Calculated properties

| Compound | Space group | observed | Theory | Incompressibility [GPa] |
|---|---|---|---|---|
| calcium chromate | I41/amd, no. 141 | bulk modulus = 103.7 GPa | DFT (r2SCAN) | 80 |
| tellurantimony (antimony(III) telluride) | - | bulk modulus = 36.1 GPa (alpha, rhombohedral, powder, equation of state from earlier experiments) | r2SCAN+D4 | 28 |
| Cu15Te8 | P3m1, no. 156 | - | DFT (PBEsol) | 65 |
| V2GeN | P63/mmc | - | DFT (r2SCAN) | 160 |